PbO (I4/m) by RS-DDH -> computed widest band gap in the vicinity of the Fermi level 2.348 eV, computed energy separation between the highest filled and lowest empty states 2.348 eV; vs expt.: PbO (phase not stated): band gap = 2.8 eV
SrSnO3 (Imma), Pt substituting for Sn, 1 in 6 by TASK -> computed widest band gap in the vicinity of the Fermi level 2.425 eV, computed energy separation between the highest filled and lowest empty states 2.425 eV; vs expt.: undoped SrSnO3 (perovskite, Pnma): optical gap = 4.06 eV
ZnN6 (No. 5) by r²SCAN+D3(BJ)-ATM -> computed widest band gap in the vicinity of the Fermi level 3.986 eV, computed energy separation between the highest filled and lowest empty states 3.986 eV
W2S3Te (P3m1), neutral S-on-Te antisite (site 2 of 2), 36-atom cell by HSE06+D3(BJ) -> computed widest band gap in the vicinity of the Fermi level 0.366 eV, computed energy separation between the highest filled and lowest empty states 0.366 eV
Ba2CaSnTe4 (No. 10), neutral Te monovacancy (next to 3 Ba, 2 Ca and 1 Sn), 32-atom cell by HSE06 -> computed widest band gap in the vicinity of the Fermi level 1.127 eV, computed energy separation between the highest filled and lowest empty states 0.824 eV
Li6CoO4 (No. 137), Zn on the Li site (site 2 of 2), 1 in 24 by HSE06 -> computed widest band gap in the vicinity of the Fermi level 2.871 eV, computed energy separation between the highest filled and lowest empty states 2.871 eV, M_tot per cell 11 μB, highest spin moment of any atom 2.563 μB
Cd4OF6 (No. 137), Cl on the F site (site 1 of 2), 1 in 24 by HSE12s -> computed widest band gap in the vicinity of the Fermi level 4.060 eV, computed energy separation between the highest filled and lowest empty states 4.060 eV
HfS3 (P21/m), Na substituting for Hf, 1 in 8 by DD-r²SCANH -> computed widest band gap in the vicinity of the Fermi level 0.834 eV, M_tot per cell 1 μB, highest spin moment of any atom 0.218 μB; vs expt.: undoped HfS3 (monoclinic P2_1/m, P21/m): band gap = 2.45 eV (single crystal, UV-VIS absorption)